Calculated properties

At the GGA-PBEsol level, Fe2GeS2Se [Pc, monoclinic] (-1.6% strain applied along the [001] axis) shows an elastic strain energy of 3.413 meV per atom and a longitudinal stress in uniaxial tension (+) or compression (−) of -4.840 GPa.
At the GGA-PBEsol level, FeMnSSe [R3m] (-2.4% biaxial strain in the (10-10) plane) shows an atomic volume of 14.0 Å^3/atom.
At the GGA-PBE level, BaSnHfZrO6 [R3m] shows a harmonic mean of the directional hole effective masses of 1.251 m_e.
According to GGA-PBEsol, ordered In0.5Ga0.5Sb [P3m1, trigonal] (-1% strain applied along the [11-20] axis) has an a of 4.453 Å, a cell length c of 7.368 Å, a crystal density of 5.657 g cm⁻³, a mean nearest-neighbour distance of 2.693 Å, a min. Sb–1NN distance of 2.656 Å and a maximum first-shell Sb–neighbour separation r_max of 2.821 Å.
At the PET-OMat-S+D3(BJ) (machine-learned potential) level, ScCl3 [R-3, rhombohedral] (+3% (0001) biaxial strain) shows an atomic volume of 27.1 Å^3/atom. Experiment gives unstrained ScCl3 (R-3) a volume of 26.11 Å³/atom (293 K, diffraction).
At the SevenNet-0 (machine-learned potential) level, AlMn2SmAs [I4mm, tetragonal] (remark: without LO-TO splitting) shows an ω_max(Γ) of 323 cm^-1.
According to PBE+D3(BJ), ordered InTe0.5Se0.25S0.25 [P3m1, trigonal] (-1% (0001) biaxial strain) has an atomic volume of 31.2 Å^3/atom.
According to GGA-PBE, Fe2Si5 [P4/mmm, tetragonal] (-3% (001) biaxial strain) has an a of 2.603 Å, a cell length c of 26.05 Å, a crystal density of 4.746 g cm⁻³, a mean nearest-neighbour distance of 2.346 Å, a min. Fe–1NN distance of 2.323 Å and a maximum first-shell Fe–neighbour separation r_max of 2.603 Å.
At the GGA-PBE level, ordered BaZr0.5Ti0.5O3 [P4/mmm, tetragonal] (+1% (001) biaxial strain) (remark: doubtful) shows a harmonic mean of the directional hole effective masses of 1.329 m_e.
According to SevenNet-l3i5 (machine-learned potential), Zr2CoCu [Pm] (-1.5% uniaxial strain along [001]) has an elastic strain energy of 0.446 meV per atom and a longitudinal stress in uniaxial tension (+) or compression (−) of -0.554 GPa.
According to MACE-MPA-0 (machine-learned potential), ordered Hf0.25Zr0.25Ti0.5O2 [I-4, tetragonal] (+1.2% (001) biaxial strain) has an elastic strain energy of 4.164 meV per atom and a mean biaxial stress (tension positive) of 4.924 GPa.
According to rev-vdW-DF2, Ga2SbCl [P-6m2, hexagonal] has an atomic volume of 28.6 Å^3/atom.
According to GGA-PBE, pyrite-type CdSe2 has a calculated lowest direct band-gap energy E_dir of 0.820 eV.
According to PET-OMat-S (machine-learned potential), CdHgTe2 [R3m] (-1% uniaxial strain along [1-100]) has an elastic strain energy of 0.429 meV per atom and a longitudinal stress in uniaxial tension (+) or compression (−) of -0.374 GPa.
At the PET-MAD-S 1.6 (machine-learned potential) level, ordered In0.25Ga0.75P0.5Sb0.5 [R3m, rhombohedral] shows a ΔE_f of -0.29 eV atom⁻¹.
At the WC level, ordered Cd0.2Zn0.8Se [R3m, rhombohedral] shows a calculated lowest direct band-gap energy E_dir of 0.952 eV. As measured, Cd0.2Zn0.8Se (alloy, zincblende, F-43m) has a band gap of 2.37 eV (film, 300 K, spectroscopic ellipsometry).
According to EAM (force field), ordered W0.625Mo0.375 [P2, monoclinic] (under 8 GPa) has an atomic volume of 15.4 Å^3/atom.
According to GGA-PBEsol, AlWHfC [P-6m2, hexagonal] (under 2 GPa) has a density of electronic states g(E) within roughly 0.2 eV on either side of the Fermi level of 0.532 states/eV per atom.
At the GGA-PBE level, a nanosheet of RuIrCl6 (uniaxial strain ε_xx = -1%, x ∥ shortest lattice vector) shows a net spin moment of 0.12 μ_B/atom.
At the GGA-PBEsol level, Ta2O5 [I4/mmm, tetragonal] shows an atomic volume of 18.8 Å^3/atom. In experiments on Ta2O5 (Pmmm), the volume is 12.73 Å³/atom (diffraction).
At the SevenNet-0 (machine-learned potential) level, Al4YN5 [R-3m, rhombohedral] (remark: without LO-TO splitting) shows an ω_max(Γ) of 740 cm^-1.
At the r²SCAN level, AgLiB2 [P-6m2, hexagonal] (under 6 GPa) shows a density of electronic states g(E) within roughly 0.2 eV on either side of the Fermi level of 0.135 states/eV per atom.
According to PBE+U, Mn2FeB2O6 [Pnnm] has a ΔE_f of -2.35 eV atom⁻¹.
According to WC, Sn2NiCu5 [Amm2, orthorhombic] (remark: doubtful: it includes the strain energy of another functional's geometry) has a ΔE_f of -0.06 eV atom⁻¹.